Calculated properties

Zn$_{3}$SiGe$_{2}$P$_{6}$ (C2, #5)
functional: LDA
mean electron effective mass: 0.18 electron masses

Sc$_{3}$C (R-3c, #167)
functional: MS1
remark: doubtful: it includes the strain energy of another functional's geometry
formation energy: -0.3 eV per atom

TaRhCu$_{4}$ (F-43m, #216)
functional: r2SCAN
density of states within about 0.2 eV of the Fermi level: 0.293 states/eV per atom
resistivity times mean free path, ρλ (mean over directions): 37.25 10⁻¹⁶ Ω m²

Mg$_{2}$NBr (R-3m, #166)
functional: PBEsol
mean electron effective mass: 0.19 electron masses

LiScSn$_{2}$O$_{6}$ (R3, #146), +2.4% uniaxial strain along [0001], other dimensions held
functional: rigid-ion Morse (force field)
energy relative to the unstrained cell: 5.273 meV/atom
uniaxial stress, positive in tension: 6.029 GPa

MgYPd$_{2}$ (Fm-3m, #225)
functional: SCAN+rVV10
density of states within about 0.2 eV of the Fermi level: 0.511 states/eV per atom
mean Fermi velocity: 7.167 10⁵ m/s

CdBr$_{3}$ (C2, #5)
functional: HSE06
remark: doubtful: it relaxed to a cell whose proportions differ from the given one's by over 8%
volume: 41 Å³ per atom

NaSnN (P63mc)
functional: r²SCAN+rVV10
volume: 17 Å³ per atom
expt.: volume = 17.44 Å³/atom (220 K, diffraction)

alpha-strontium disilicide
functional: r2SCAN
volume: 23 Å³ per atom
expt.: volume = 23.04 Å³/atom (diffraction)

KRhS$_{2}$ (R-3m, #166)
functional: PBEsol
elastic Debye temperature: 366.5 K

InN (F-43m)
functional: PBEsol
highest zone-centre vibration of the computed cell: 560.6 cm⁻¹

MoWSi$_{2}$C$_{4}$ (P3m1, #156)
functional: AM05
density of states within about 0.2 eV of the Fermi level: 0.439 states/eV per atom

AlBAs$_{2}$ (P-4m2, #115)
functional: PBEsol
remark: doubtful
mean electron effective mass: 0.41 electron masses

Sc$_{3}$CoPt$_{2}$ (P4/mmm, #123)
functional: LDA+SOC
density of states within about 0.2 eV of the Fermi level: 0.657 states/eV per atom
largest spin moment on one atom: 0.005 μB

In$_{4}$NSb$_{3}$ (Amm2, #38)
functional: HSE06
volume: 29 Å³ per atom

K₂AgIrCl₆ (P-3m1, trigonal), uniaxially strained by -0.5% along [1-100]
functional: LDA
calculated smallest direct gap: 1.661 eV

Rb$_{2}$KPdCl$_{4}$F$_{2}$ (C2/m, #12)
functional: r2SCAN
formation energy: -1.9 eV per atom

Pt3Au6ZnHg2 (Cmm2)
functional: PBEsol
density of states within about 0.4 eV of the Fermi level: 0.319 states/eV per atom

CsCl-type rhodium aluminide, +1% biaxial strain in the (111) plane
functional: PET-OMat-S (machine-learned potential)
volume: 14 Å³ per atom

AgCuSn$_{4}$ (P4/mmm, #123)
functional: MACE-MPA-0 (machine-learned potential)
shear modulus (Hill average): 10.32 GPa
Young's modulus (Hill average): 29.21 GPa
elastic constant C11: 73.42 GPa
elastic constant C12: 57.28 GPa
elastic constant C13: 43.76 GPa
elastic constant C33: 78.51 GPa

rubidium tellurate (I4/mmm, #139)
functional: PBEsol
volume: 16 Å³ per atom

Nb$_{4}$S$_{7}$Se (Cm, #8)
functional: rev-vdW-DF2
density of states within about 0.4 eV of the Fermi level: 0.686 states/eV per atom

Na$_{2}$ScInI$_{6}$ (R3, #146)
functional: PBEsol
remark: without LO-TO splitting
highest zone-center phonon frequency: 198 cm⁻¹

Ca2Cd2AsS2Cl (Imm2)
functional: OFR2
remark: doubtful: it includes the strain energy of another functional's geometry
formation energy: -1.3 eV per atom

Ra$_{2}$ScBiO$_{6}$ (Fm-3m, #225)
functional: r2SCAN
remark: doubtful
mean electron effective mass: 0.55 electron masses

Mg2Al2Te4Se (P-3m1), -0.5% uniaxial strain along [1-100]
functional: r²SCAN+D3(BJ)
volume: 28 Å³ per atom

Ca$_{4}$BiTe$_{2}$Br (I4/mmm, #139), at 0.5 GPa
functional: PBEsol0
volume: 31 Å³ per atom

BaMgS$_{2}$O$_{8}$ (R-3, #148)
functional: r2SCAN
lattice constant a: 4.903 Å
lattice constant c: 21.96 Å
density: 3.854 g/cm³
mean distance to the nearest neighbour: 1.645 Å

Cu$_{2}$SnCl$_{6}$ (R3, #146)
functional: HSE06+D3(BJ)
elastic constant C13: 7.59 GPa
elastic constant C33: 30.74 GPa
elastic constant C44: 5.40 GPa
Poisson's ratio (Hill average): 0.308

Mo$_{2}$RuIr$_{5}$Al$_{4}$ (I4/mmm, #139), +0.8% uniaxial strain along [100]
functional: PBEsol
density of states within about 0.4 eV of the Fermi level: 0.319 states/eV per atom
energy relative to the unstrained cell: 0.979 meV/atom
uniaxial stress, positive in tension: 2.855 GPa

calcium magnesium oxide (Pmmn, #59), +1.6% biaxial strain in the (001) plane
functional: r²SCAN+D3(BJ)-ATM
lowest optical phonon at the zone centre (negative if imaginary): -26.66 cm⁻¹
mean electronic relative permittivity: 3.375
long-wavelength refractive index (mean over directions): 1.837

Sn$_{5}$SSe$_{2}$Te$_{2}$ (R3m, #160)
functional: PET-OMat-S (machine-learned potential)
elastic constant C11: 63.16 GPa
elastic constant C12: 23.94 GPa
elastic constant C13: 22.03 GPa
elastic constant C33: 33.35 GPa
elastic constant C44: -43.03 GPa